Crystal  Symmetry  experiment  Functional  Result
Li2N2Ti  P-3m1, trigonal  -  HSE06  computed E_g (direct) 2.59 eV
AlLuMnTc  F-43m, cubic  -  PBE  maximum on-site magnetic moment 3.15 Bohr magnetons; μ_0M 0.00 T; unsigned degree of spin polarisation at E_F 0.0 %; energy advantage of parallel spin alignment over the best alternative arrangement -33 meV per magnetic atom
ClCsF2Pb  P4mm, tetragonal  -  r2SCAN  optical dielectric constant 3.00
Cs4BaI6  I4/mmm  -  r2SCAN+rVV10  formation energy -1.83 eV per atom
L-SbOF  Pnma  -  r2SCAN+D4  computed energy gap 3.59 eV
Ti2MoCd  Cmmm  -  r2SCAN+rVV10  crystal density 7.37 g/cc; decomposition energy (negative if stable) 77 meV per atom; cohesive energy 4.35 eV per atom; N(E_F) 1.10 per eV per atom
NaLiTe  P63mc  -  HSE06  computed E_g (direct) 3.00 eV
K2PdPt  P-4m2, tetragonal  -  optB86b-vdW  atomic volume 32.9 Å^3/atom
CO6SeSr2  Pm, monoclinic  -  r2SCAN  net magnetic moment μ 0.00 μB/atom
Cl2Hg3Se2  P-4m2, tetragonal  Cl2Hg3Se2 (I213): volume 26.56 Å³/atom (diffraction)  r2SCAN+rVV10  atomic volume 28.0 Å^3/atom
Sr4GeS5  P21/m  -  r2SCAN+rVV10  formation energy -2.03 eV per atom
Nb2Ti  P-3m1, trigonal  -  r2SCAN with the coupling to phonons  electronic specific heat coefficient γ calculated with r2SCAN 24.92 mJ/(mol K²)